First-principles data

With PET-OMat-S (machine-learned potential), we obtain for Sc5Pt4Zn intermetallic [P4/mmm, #123] a V/N of 18.2 Å^3/atom.
With B3LYP, we obtain for CaCu3Si2Ge2O12 [C2/m] a V/N of 9.1 Å^3/atom.
Calculations on PbCdSnTe3 (lead cadmium tin telluride) [Imm2, #44] with PET-OMAD-S (machine-learned potential) yield a V/N of 30.4 Å^3/atom.
With DFT-PBEsol, we obtain for Ge4Si3C [Cm, #8] a V/N of 19.1 Å^3/atom.
Calculations on ordered Mg0.5Zn0.5Te0.125S0.125Se0.75 [Cm, #8] with DFT-PBEsol yield a V/N of 24.5 Å^3/atom.
Calculations on Cs2As3 (cesium arsenide) [Fmmm, #69] with vdW-DF3-opt1 yield a V/N of 38.0 Å^3/atom.
Calculations on La2Mn2O3Se2 [I4/mmm, #139] with DFT (r2SCAN) (remark: not the ground state) yield a V/N of 18.2 Å^3/atom.
With DFT-PBEsol, we obtain for Mn3P (manganese phosphide) [Cmcm, #63] (remark: not the ground state) a V/N of 10.9 Å^3/atom. In the lab, Mn3P (I-4) shows a volume of 12.13 Å³/atom (diffraction).
Calculations on Sc2HfZr2Co2 [P1] with DFT (r2SCAN) yield a V/N of 19.4 Å^3/atom.
Calculations on Au3InSb2 (gold indium antimonide) [I4/mmm, #139] with MACE-MPA-0 (machine-learned potential) yield a V/N of 24.0 Å^3/atom.
With hybrid DFT (HSE06), we obtain for K2HgSeTe [P2_1/m, #11] a V/N of 38.6 Å^3/atom.
With DFT-PBEsol, we obtain for Cr2Co3Ni3S8 (chromium cobalt nickel sulfide) [F222, #22] a V/N of 16.5 Å^3/atom.